{"compound": "ZnHgPI", "space_group": "Pmm2", "system": "-1% biaxial strain in the (001) plane", "method": "mBJ", "remark": "doubtful", "hole effective mass (harmonic mean over directions) [mₑ]": 0.483}
{"compound": "Nb₂TiHfN₄", "space_group": "P2/m", "system": "+1% uniaxial strain along [001]", "method": "DFT (PBEsol)", "d_max from Ti to its first coordination shell [Å]": 2.145, "⟨ε⊥⟩ [%]": -0.295}
{"compound": "ordered MoS₀.₅Se₁.₅", "space_group": "P-6m2", "system": "+1.5% biaxial strain in the (0001) plane, other dimensions held", "method": "PET-MAD-S 1.6+D3(BJ) (machine-learned potential)", "strain-induced change in total energy [meV/atom]": 5.424, "⟨σ∥⟩ (tension positive) [GPa]": 2.824}
{"compound": "Cu₂CdO₃", "space_group": "P3m1", "system": "+1.6% biaxial strain in the (0001) plane", "method": "DFT (PBEsol)", "lattice constant a [Å]": 3.321, "cell parameter along the c axis [Å]": 16.03, "density ρ [g cm⁻³]": 6.235, "average nearest-neighbor distance ⟨dNN⟩ [Å]": 1.988, "shortest bond length from O to its first coordination sphere [Å]": 1.913, "d_max from O to its first coordination shell [Å]": 2.194}
{"compound": "cubic spinel Cr₂CuO₄", "system": "-0.75% biaxial strain in the (111) plane", "experiment": "unstrained Cr2CuO4 (I41/amd): volume = 10.10 Å³/atom (293 K, diffraction)", "method": "DFT (PBE)", "V/N [Å³/atom]": 10.4}
{"compound": "SiO2", "space_group": "Ama2", "experiment": "SiO2 (P42/mnm): optical gap = 8.75 eV (single crystal, 290 K, optical absorption threshold)", "method": "PBEsol+D3(BJ)", "theoretical Eg^dir [eV]": 5.820}
{"compound": "AlGaPSb", "space_group": "Pmm2", "method": "SevenNet-0 (machine-learned potential)", "remark": "without LO-TO splitting", "highest optical phonon frequency at Γ [cm-1]": 370}
{"compound": "AlScBN₃", "space_group": "P3m1", "method": "DFT (r2SCAN)", "ΔHf [eV/atom]": -1.08}
{"compound": "W3Mo5N8", "space_group": "P3m1", "method": "DFT (r2SCAN)", "theoretical band gap [eV]": 0.00}
{"compound": "Cr₃AgYO₈", "space_group": "P3m1", "method": "PBE+U", "theoretical band gap on the k-point mesh, which may exceed the true gap (0 if below 0.1 eV) [eV]": 0.00}
{"compound": "PTeAsSe2", "system": "sheet, +3% uniaxial strain in its plane, at right angles to a shortest lattice vector", "method": "DFT (PBE)", "lattice constant a [Å]": 3.772, "lattice parameter b [Å]": 10.21, "average nearest-neighbor distance ⟨dNN⟩ [Å]": 2.504, "z_max − z_min of the atomic positions [Å]": 5.490, "shortest bond length from Te to its first coordination sphere [Å]": 2.634, "d_max from Te to its first coordination shell [Å]": 2.806}
{"compound": "Cr₂Hg₄As₃I₃", "space_group": "Pm", "method": "DFT-LDA", "remark": "doubtful: it includes the strain energy of another functional's geometry", "ΔHf [eV/atom]": -0.01}
{"compound": "Ni₃Si", "space_group": "Pm-3m", "method": "revPBE", "average band velocity magnitude at EF [10⁵ m/s]": 1.619}
{"compound": "ordered NiGe₀.₅Si₀.₅", "space_group": "Pmn2₁", "system": "+1% uniaxial strain along [010]", "method": "PW91", "theoretical band gap [eV]": 0.00}
{"compound": "SbTaS₂Se₂", "space_group": "P-6m2", "system": "-1% uniaxial strain along [11-20]", "method": "PBE+D3(BJ)", "lattice constant a [Å]": 3.486, "cell parameter along the c axis [Å]": 12.45, "density ρ [g cm⁻³]": 6.695, "average nearest-neighbor distance ⟨dNN⟩ [Å]": 2.624, "shortest bond length from S to its first coordination sphere [Å]": 2.643, "d_max from S to its first coordination shell [Å]": 2.654}
{"compound": "MoTiN₂", "space_group": "P-3m1", "method": "RPBE", "Debye temperature derived from elastic moduli [K]": 816.9}
{"compound": "TaAlSr₂O₆", "space_group": "P4/mmm", "system": "+1% uniaxial strain along [100]", "method": "DFT (PBE)", "theoretical Eg^dir [eV]": 1.677}
{"compound": "tetragonal perovskite TiPbO₃", "method": "PET-OMAD-S (machine-learned potential)", "remark": "doubtful: it relaxed to a cell whose proportions differ from the given one's by over 8%", "wavenumber of the lowest-lying optical phonon at the Brillouin zone centre (negative if imaginary) [cm-1]": 88.73}
{"compound": "ZnHgCd₂S₄", "space_group": "P3m1", "system": "P3m1 order with 10% unlike pairs", "method": "Stillinger-Weber (force field)", "V/N [Å³/atom]": 23.5}
{"compound": "LaCeH6", "space_group": "R-3m", "system": "-3.6% biaxial strain in the (11-20) plane", "method": "DFT (PBE)", "magnetic moment per atom [μ_B/atom]": 0.12}
{"compound": "TiHfMgSrO₆", "space_group": "F-43m", "system": "at 2 GPa", "method": "DFT (PBE)", "V/N [Å³/atom]": 12.6}
{"compound": "cubic HfSrO₃", "space_group": "Pm-3m", "experiment": "band gap = 6.1 eV (cubic perovskite)", "method": "PBEsol+U", "theoretical band gap [eV]": 3.72}
{"compound": "IrCu", "space_group": "P4/mmm", "method": "DFT (PBE)", "electronic density of states near the Fermi level (within about 0.2 eV) [states/eV per atom]": 1.561, "average band velocity magnitude at EF [10⁵ m/s]": 3.334, "isotropically averaged Drude plasma energy [eV]": 7.347, "intraband plasma energy for polarisation parallel to the basal plane [eV]": 8.014, "ωp ∥ c [eV]": 5.787, "mean ρ0 × λ over crystal directions [10⁻¹⁶ Ω m²]": 4.498}
{"compound": "tetragonal ZrOS", "space_group": "P4/nmm", "system": "+3% uniaxial strain along [110], other dimensions held", "method": "DFT (PBEsol)", "remark": "doubtful", "εs": 23.5}